DFT results

At the DFT-LDA level, CaSnHf2O6 [P4/mmm] (at 2 GPa) shows a volume of 13 Å³/atom.

According to DFT (PBE), orthorhombic CaZrPb2Si2 [Imm2] has a volume of 26 Å³/atom.

According to DFT-LDA, TiRh2Al [P4/mmm] has a volume of 14 Å³/atom.

According to DFT (PBE), In2AlP3 [P3m1] (+1% biaxial strain in the (11-20) plane) has a volume of 25 Å³/atom.

At the DFT (PBE) level, TiGeSi [F222] shows a volume of 15 Å³/atom.

According to DFT (PBEsol), rock-salt YSe [Fm-3m] (-1.2% biaxial strain parallel to (001)) has a volume of 23 Å³/atom. In the lab, unstrained YSe (Fm-3m) shows a volume of 23.19 Å³/atom (diffraction).

At the DFT-LDA level, rock-salt NiO (remark: not the ground state; doubtful) shows a volume of 8 Å³/atom. In the lab, NiO (Fm-3m) shows a volume of 9.08 Å³/atom (diffraction).

At the DFT (PBE) level, AuInTe2 [R-3m] shows a volume of 27 Å³/atom.